First-principles data

Task: estimate the r²SCAN+rVV10 result for TlAgI2 (No. 140).
Answer: average volume per atom 32.9 Å³/atom
Measurements on it find a volume of 33.30 Å³/atom (diffraction).

Q: What does HSEsol give for RbLiAl2Se4 (P31)?
A: The computed E_g is 3.73 eV.

Task: estimate the r²SCAN+rVV10 result for Ni2Se2BrCl (No. 25).
Answer: maximum atomic magnetic moment μ_max 0.52 μB, saturation magnetic polarisation J_s 0.00 T, unsigned degree of spin polarisation at E_F 0.0 % and magnetic energy difference ΔE = E_other − E_FM (lowest-energy other order) -17 meV per magnetic atom

Task: estimate the DFT-HSE06 result for Rb3Mg2PbBi3 (Pmmn).
Answer: computed E_g 0.51 eV

Task: estimate the DFT-r2SCAN result for VMo3 (No. 123).
Answer: average volume per atom 15.0 Å³/atom

Task: estimate the DFT-r2SCAN result for Ti6ZnGe (No. 225).
Answer: ρ 5.53 g/cc, E_hull (compound itself excluded from the hull) 29 meV per atom, E_coh per atom 4.47 eV per atom and N(E_F) 0.77 per eV per atom

Task: estimate the r²SCAN+U+rVV10 result for Rb3Mn2F9 (No. 5) (remark: the magnetic order is undecided).
Answer: magnetic moment 0.57 μB/atom

Task: estimate the r²SCAN+rVV10 result for LiNiF3 (No. 1).
Answer: average volume per atom 9.9 Å³/atom

Task: estimate the DFT-r2SCAN result for LaRh4B4 (P42/n).
Answer: ρ 8.56 g/cc, E_hull (compound itself excluded from the hull) 19 meV per atom, E_coh per atom 6.26 eV per atom and N(E_F) 0.28 per eV per atom

Q: What does DFT-r2SCAN give for Fe3CoB4 (Pmm2)?
A: The magnetic moment is 0.32 μB/atom.

Task: estimate the DFT-PBE result for La2Mn2I (No. 127).
Answer: average volume per atom 26.2 Å³/atom

Task: estimate the HSEsol result for tetragonal CsAuBr3 perovskite.
Answer: formation energy from the elements -0.98 eV per atom

Q: What does DFT-r2SCAN give for Ti5Al2C3 MAX phase?
A: The ρ is 4.16 g/cc, the E_hull (compound itself excluded from the hull) is 0 meV per atom, the E_coh per atom is 6.19 eV per atom and the N(E_F) is 0.31 per eV per atom.

Task: estimate the r²SCAN+U+rVV10 result for KMnO2 (No. 11).
Answer: ρ 3.95 g/cc

Q: What does r²SCAN+U, with Eu²⁺ and U = 5 eV give for Ca3EuO4 (Pm-3m)?
A: The r2SCAN+U energy of the lowest unoccupied 4f state is 13.0 eV and the r2SCAN+U energy of the highest occupied 4f state is 2.5 eV.

Q: What does an independent-particle absorption spectrum (r²SCAN, shifted to HSE06's gap) give for BaYCuSe3 (No. 63) (gap: HSE06, wavelength: 589, thickness: 500)?
A: The computed optical absorption edge minus bandgap is 0.70 eV, the spread in the absorption edge across light polarizations is 0.42 eV, the optical absorption coefficient α at 589 nm is 0.00 per μm, the theoretical maximum solar cell efficiency for a film 500 nm thick is 9.0 %, the index of refraction n for 589 nm light is 2.73 and the Δn(589 nm) is 0.092.

Q: What does DFT-r2SCAN give for HfCo6BP3 (No. 187)?
A: The magnetic moment is 0.25 μB/atom.

Task: estimate the DFT-r2SCAN result for PtTa2S6 (No. 12).
Answer: formation energy from the elements -0.99 eV per atom

Q: What does a learned potential, on a structure that the potential relaxed and DFT didn't give for CoBeAs (No. 62)?
A: The MLIP-relaxed volume (no DFT relaxation) is 12.19 Å³/atom, the ΔE_f with both energy and relaxation from an ML potential instead of DFT is -0.202 eV per atom and the MLIP energy above competing phases (MLIP-relaxed structure, no DFT relaxation) is 123 meV per atom.

Task: estimate the DFT-PBE result for cementite-type Cr3C.
Answer: magnetic moment 0.00 μB/atom

Task: estimate the r²SCAN+U result for FeNbBr6 (P-1).
Answer: average volume per atom 27.6 Å³/atom

Q: What does DFT-r2SCAN give for MnBe5 (P-3m1)?
A: The computed E_g is 0.00 eV.

Q: What does r²SCAN+U give for Cr3F8 (No. 2)?
A: The average volume per atom is 13.7 Å³/atom.

Task: estimate the r²SCAN+rVV10 result for Rb3MoBr6 (No. 167).
Answer: magnetic moment 0.00 μB/atom